We ran HSE06 on Al2BiSe [R-3m] and found that its volume is 22.7 Å³/atom.
We ran LAK on Nb2TiAu2 [I4/mmm] and found that its volume is 18.4 Å³/atom.
When SrInFeF6 [P3m1] is calculated with HSE06, the volume is 14.5 Å³/atom.
We ran r2SCAN on tetragonal BiLa₂ [I4/mmm, #139] and found that its volume is 34.4 Å³/atom.
When monoclinic La₄Ni₃PtZn₂ [Cm, #8] is calculated with PET-OMat-S (machine-learned potential), the volume is 21.3 Å³/atom.
When triclinic ordered Y₂Se₂.₅S₀.₅ [P1̄, #2] is calculated with PBEsol, the volume is 27.1 Å³/atom.
We ran HSE06 on Nb2Ru [P-3m1] (at 8 GPa) and found that its volume is 15.6 Å³/atom.
When Rb3AuBr2 [Immm] is calculated with r2SCAN, the volume is 41.8 Å³/atom.
When hexagonal lanthanum indate [P6₃/mmc, #194] (+2.4% biaxial strain in the (0001) plane) is calculated with r2SCAN, the volume is 16.0 Å³/atom. Experiment gives unstrained LaInO3 (Pnma) a volume of 13.97 Å³/atom (295 K, diffraction).
We ran r²SCAN+D4 on orthorhombic Br₂Cl₂Li₂Mg [Cmmm, #65] and found that its volume is 21.1 Å³/atom.
When orthorhombic MgSe₃Zn₂ [Pmn2₁, #31] is calculated with r2SCAN, the volume is 23.9 Å³/atom.
When rhombohedral CMoNNb [R3m, #160] (at 5 GPa) is calculated with TPSS, the volume is 10.8 Å³/atom.
When trigonal ordered Cd₀.₇₅Mg₀.₂₅S₀.₇₅Te₀.₂₅ [P3m1, #156] is calculated with r2SCAN, the volume is 27.0 Å³/atom.
We ran r2SCAN on hexagonal FeMn [P6̄m2, #187] and found that its volume is 10.1 Å³/atom.
When monoclinic ordered In₀.₂₅Ga₀.₅Al₀.₂₅As₀.₂₅P₀.₇₅ [Cm, #8] is calculated with PBEsol, the volume is 22.0 Å³/atom.
We ran HSE06 on B2 MnNi (+4.5% uniaxial strain along [001]) and found that its volume is 13.2 Å³/atom. As measured, unstrained MnNi (Pm-3m) has a volume of 13.23 Å³/atom (diffraction).
We ran r2SCAN on rhombohedral ordered In₁.₅Ga₀.₅S₁.₅Se₁.₅ [R3, #146] and found that its volume is 23.0 Å³/atom.
We ran r2SCAN on orthorhombic ordered CsSnCl₂.₅I₀.₅ [Amm2, #38] (-2% biaxial strain in the (001) plane) and found that its volume is 36.5 Å³/atom.
We ran r2SCAN on monoclinic Cs₂S₂Se₂Sn₂Sr [C2/m, #12] and found that its volume is 34.2 Å³/atom.
When K4Cu4SeS3 [Imm2] is calculated with r2SCAN, the volume is 22.1 Å³/atom.
We ran MS-B86bl on hexagonal AlNiP [P6₃/mmc, #194] and found that its volume is 13.6 Å³/atom.
When Ni6BSn2 [Fm-3m] is calculated with HSE06, the volume is 11.9 Å³/atom.
We ran HSE12s on Ca2Pb3Bi2O2 [P-4m2] and found that its volume is 26.1 Å³/atom.
When rhombohedral MgNaP [R3̄m, #166] is calculated with r2SCAN, the volume is 21.3 Å³/atom.